PBE+D3(BJ) gives the neutral Sn(Se) defect (site 3 of 3) in Sn4S5Se3 in No. 156 (cell size N_atoms = 36) a mean outward shift of the defect site's first shell of neighbours of 0.071 Å and a largest shift of a host atom of 0.638 Å.
PBE+D3(BJ) predicts that NaBiSSe in Pmn21 has a mean electron mass of 0.32 m_e.
DFT (PBEsol) gives Pb substituting for Zr in HfZrCN in R3m (6.25% Pb) a density of states within about 0.4 eV of the Fermi level of 0.182 states/eV per atom.
WC predicts that the (110) surface of PbLi2Sn in Fm-3m (9.9 Å film) has a work function of 3.48 eV.
r²SCAN+rVV10 gives Pb4SnSe3Te2 in No. 160 (remark: doubtful: it includes the strain energy of another functional's geometry) an energy of formation of -0.54 eV/atom.
PBE+D3(BJ) predicts that a 2D form of SbBr3 (antimony(III) bromide) in No. 148 (layer count 2) has an electron affinity of 4.20 eV.
DFT-LDA gives Sn3PbI8 in No. 164 a calculated band gap of 1.64 eV.
DFT-LDA gives a (11-20)-oriented Pb2SeTe surface in No. 166 (thickness t = 8.9 Å) a calculated band gap of 0.91 eV. Measurements on bulk PbSe0.5Te0.5 (alloy, Fm-3m) find a band gap of 0.3 eV (300 K, optical gap).
r2SCAN meta-GGA predicts that the Al(In) defect in Au2InGa2 in No. 194 (1/6 substitution) has a density of states within about 0.4 eV of the Fermi level of 0.301 states/eV per atom.
MACE-MPA-0+D3(BJ) (machine-learned potential) predicts that the neutral Vac(Se) defect (site 1 of 2) in Ga4TeSe2S in No. 156 (relative to the pure elements, supercell of 32 atoms) has a defect formation energy of 3.00 eV.
DFT (PBEsol) gives a (11-20)-oriented GaAl2P3 surface in No. 156 (thickness t = 9.6 Å) (remark: doubtful: it includes the strain energy of another functional's geometry) a surface energy of 0.96 J/m2.
PBE+D3(BJ) gives a sheet of NbMoS4 in Cm (2 layers) a cleavage energy of 0.61 J/m2.
DFT-LDA predicts that the (001) surface of Cd in I4/mmm (13.0 Å film) (remark: doubtful: it includes the strain energy of another functional's geometry) has a surface energy of 1.06 J/m2. When Cd (phase not stated) is measured, the mean surface energy is 0.67 J/m² (573 K).
DFT (PBEsol) predicts that a (11-20)-oriented TaGe2Sb surface in No. 160 (thickness t = 7.3 Å) has a density of states within about 0.2 eV of the Fermi level of 0.434 states/eV per atom.
r²SCAN+rVV10 predicts that a neutral Ir vacancy in Lu2IrAgBi2 in R3m (24-atom cell, from the pure elements) (remark: doubtful: it includes the strain energy of another functional's geometry) has a defect formation energy of 1.54 eV.
PBE+D3(BJ) predicts that a 2D form of TaZrS4 in No. 10 (1 layer thick) has a cleavage energy of 0.51 J/m2.
WC predicts that SrSnPb2 in P4/mmm has a bulk modulus of 41 GPa.
vdW-DF-cx predicts that the (001) surface of HfTa2C3 in I4/mmm (6.7 Å film) has a calculated band gap of 0.00 eV.
rev-vdW-DF2 predicts that the Hf(Zr) defect in TiZrCN in No. 160 (1/7 substitution) (remark: doubtful: it includes the strain energy of another functional's geometry) has a substitution energy of -0.17 eV.
PBE+D3 gives a (001) film of SiO2 (about 9 Å thick, with Se for the outermost O) an ionization energy of 6.43 eV.
revPBE predicts that the (11-20) surface of theta-TaN in P-6m2 (7.3 Å film) has a work function of 4.32 eV. In experiments on TaN (phase not stated), the work function is 4.3 eV (film, approximate, gate metal).
DFT (PBE) gives a (100)-oriented InAl6 surface in No. 12 (thickness t = 9.4 Å) a work function of 3.84 eV.
DFT (PBEsol) gives the Mn(Ru) defect in half-Heusler TaRuSb (1/8 substitution) (remark: doubtful) a substitution energy of 0.91 eV.
DFT (PBEsol) gives a neutral Cr vacancy (site 2 of 3) in monoclinic Cr5Te8 in C2/m (26-atom cell) a mean outward shift of the defect site's first shell of neighbours of -0.008 Å and a largest shift of a host atom of 0.238 Å.